DFT results

Calculations on Mn2SeO4 (Fddd, No. 70) with PBE+U yield a unit-cell parameter a of 6.346 angstrom, a lattice constant b of 10.47 angstrom and a c lattice constant of 11.19 angstrom. With r2SCAN+rVV10, we obtain for Pb2ScNbO6 (P4/mmm, No. 123) a calculated direct gap Eg,dir of 1.758 eV. In experiments on Pb2ScNbO6 (alloy, Pm-3m), the band gap is 3.2 eV (optical absorption edge). With GGA-PBE, we obtain for In2ScAlN4 (Cm, No. 8) an E_form of -0.6 eV/atom. With PBE+D3(BJ), we obtain for MgCdZn2S4 (P3m1, No. 156) (uniaxially strained by -0.75% along [11-20]) a harmonic mean of the directional hole effective masses of 0.550 m_0, an E_strained − E_unstrained of 0.209 meV atom⁻¹ and a uniaxial normal stress (compression negative) of -0.418 GPa. Calculations on Cu2FeSnS4 (Fmm2, No. 42) (uniaxially strained by +0.5% along [100]) with PBE0 yield a magnetization M of 0.0 μB/atom. Calculations on Ga5AlN6 (P3m1) with r2SCAN0 yield a calculated direct gap Eg,dir of 4.212 eV. Calculations on AgAsO2 (C2, No. 5) with GGA-PBEsol yield a shortest bond length from Ag to its first coordination sphere of 2.287 angstrom and a maximum first-shell bond length around silver of 2.586 angstrom. Calculations on BiAlSb2Te6 (R3m, No. 160) ((0001) biaxial strain, ε = +1.6%) with r2SCAN+D3(BJ) yield an atomic volume of 32 A^3/atom. With PBE+D3(BJ), we obtain for Ta2WMoS8 (Pmm2, No. 25) (uniaxially strained by +2.4% along [100]) a calculated VBM–CBM gap of 0.0 eV. With PET-OMat-S (machine-learned potential), we obtain for PtNiGeSi (Pm) a Voigt–Reuss–Hill shear modulus of 56.23 GPa and an E_Hill of 150.1 GPa. Calculations on Ga4TeSeS2 (P3m1, No. 156) ((0001) biaxial strain, ε = -2%) with PET-MAD-S 1.6+D3(BJ) (machine-learned potential) (remark: without LO-TO splitting) yield an ω_max(Γ) of 349 1/cm. With SCAN, we obtain for PbTaO3 (Pm-3m, No. 221) a density of electronic states g(E) within roughly 0.2 eV on either side of the Fermi level of 0.435 states/eV per atom. Calculations on L12 ScAl3 (at a pressure of 8 GPa) with DFT-LDA yield a density of electronic states g(E) within roughly 0.2 eV on either side of the Fermi level of 0.303 states/eV per atom and a mean Fermi velocity ⟨vF⟩ of 7.560 10⁵ m/s. Calculations on Ta (Im-3m) (+0.5% biaxial strain in the (001) plane) with GGA-PBE yield a density of electronic states g(E) within roughly 0.2 eV on either side of the Fermi level of 1.310 states/eV per atom and a mean Fermi velocity ⟨vF⟩ of 6.083 10⁵ m/s. Calculations on normal spinel CoGa2O4 (uniaxially strained by +2% along [110]) with SevenNet-0+D3(BJ) (machine-learned potential) yield an atomic volume of 11 A^3/atom. With GGA-PBEsol, we obtain for TiNbN2 (P4/mmm, No. 123) a density of electronic states g(E) within roughly 0.2 eV on either side of the Fermi level of 0.430 states/eV per atom and a mean Fermi velocity ⟨vF⟩ of 8.425 10⁵ m/s.